Simulation summary

PET-OMat-S (machine-learned potential) predicts that neutral nitrogen on the carbon site (NC) in CHfN2Ti2 (P3m1) (24-atom cell, from the pure elements) has a formation energy of -1.72 eV. GGA-PBE predicts that CHf2N (C2/m) has a formation energy of -1.42 eV per atom. PBE0@PBE predicts that the (100) surface of BiSi2NbO8 (I-4m2) (6.9 Å film) has an ionization energy of 7.93 eV. PBE+D3(BJ) predicts that chlorine incorporated on the tellurium sublattice (ClTe) (6-fold site) in rhombohedral antimony telluride (1 in 21) (remark: doubtful) has a substitution energy of -0.56 eV. rev-vdW-DF2 predicts that a freestanding sheet of 2H-tungsten disulfide (P63/mmc) (4 layers) has an ionization energy of 5.38 eV. As measured, WS2 (R3m) has an ionisation energy of 5.74 eV (film, 1 layer). r²SCAN predicts that a (101)-oriented surface of Ca3Cl2Cu2O4 (I4/mmm) (11.4 Å film) (remark: doubtful: it includes the strain energy of another functional's geometry) has a surface energy of 0.96 J/m². GGA-PBEsol predicts that a freestanding sheet of MoS3Se3W2 (remark: doubtful) has an ionization energy of 5.89 eV. HSE06@PBE gives a (100)-oriented surface of rutile hafnium oxide (P42/mnm) (12.1 Å film) a calculated band gap of 5.85 eV. Experimentally, bulk HfO2 (phase not stated) has a band gap of 5.8 eV (approximate). PET-OMat-S (machine-learned potential) gives the (110) surface of CsTlClI (P4mm) (10.6 Å film) a surface energy of 0.06 J/m². HSE06 gives a (11-20)-oriented surface of BrKO3 (R3m) (18.1 Å film) an ionization energy of 7.32 eV. r²SCAN predicts that neutral indium on the germanium site (InGe) in a sheet of GeIn2Te4 (28-atom cell) has a work function of 5.12 eV. HSE06@PBE predicts that a (11-20)-oriented surface of ordered Mg0.5Zn0.5Te (P3m1) (11.0 Å film) has a calculated smallest direct gap of 2.911 eV.